Simulation summary

| Compound | Symmetry | Case | expt. | Functional | Average volume per atom [Å³/atom] |
|---|---|---|---|---|---|
| Ti5Pd | P4/mmm | -0.8% uniaxial strain along [001] | - | GGA-PBEsol | 16.1 |
| rhombohedral diyttrium carbide (Y2C) | #166 | - | volume 22.71 Å³/atom (diffraction) | CHGNet 0.3.0 (machine-learned potential) | 23.7 |